PET-OMat-S+D3(BJ) (machine-learned potential) run on ZrHf2O6 [C222], at 1.5 GPa finished: cell volume per atom = 24.3 Å3/atom
r2SCAN+D3(BJ) run on TiOCl [Pmmn], +3% biaxial strain parallel to (001) finished: cell volume per atom = 16.6 Å3/atom [experiment: unstrained TiOCl (Pmmn): volume = 17.14 Å³/atom (diffraction)]
PBEsol run on Bi₃Au [P4/mmm], under an applied pressure of 1 GPa finished: cell volume per atom = 29.6 Å3/atom
PET-MAD-S 1.6 (machine-learned potential) run on Pb3Zn2SeTe4 [C2/m], +1.6% uniaxial strain along [100] finished: cell volume per atom = 32.7 Å3/atom
PBEsol run on TiHfCN [P4/mmm] finished: cell volume per atom = 10.7 Å3/atom
PBEsol run on YSc2InN4 [P2/m], -1% uniaxial strain along [001] finished: cell volume per atom = 12.3 Å3/atom
r²SCAN run on InAl₅AsSb₅ [Cm] finished: cell volume per atom = 29.2 Å3/atom
LAK run on cubic TiSrO₃ finished: cell volume per atom = 12.3 Å3/atom [experiment: volume = 11.85 Å³/atom (diffraction)]
PET-OMAD-S (machine-learned potential) run on TiZrS₄ [I4̄m2] finished: cell volume per atom = 21.0 Å3/atom
PBE run on HgCd₂S₃ [Imm2], -0.75% biaxial strain parallel to (001) finished: cell volume per atom = 26.4 Å3/atom
r²SCAN run on Hf₂CN [P3̄m1] finished: cell volume per atom = 12.0 Å3/atom
CHGNet 0.3.0 (machine-learned potential) run on fluorite-type Sn₂Pt [Fm3̄m] finished: cell volume per atom = 23.1 Å3/atom [experiment: volume = 22.19 Å³/atom (diffraction)]
PBEsol run on ScBiO₃ [P4mm], under an applied pressure of 4 GPa finished: cell volume per atom = 13.7 Å3/atom [experiment: ScBiO3 (C2) at ambient pressure: volume = 13.73 Å³/atom (diffraction)]
MACE-MPA-0+D3(BJ) (machine-learned potential) run on MoWSSe₃ [P3m1], -1.6% [112̄0] uniaxial strain finished: cell volume per atom = 19.5 Å3/atom
SevenNet-0 (machine-learned potential) run on BaCaSi4 [C2221], +1.5% biaxial strain in the (010) plane finished: cell volume per atom = 23.9 Å3/atom
PBE run on PtSi₄ [P4/nbm], -3% [100] uniaxial strain finished: cell volume per atom = 15.2 Å3/atom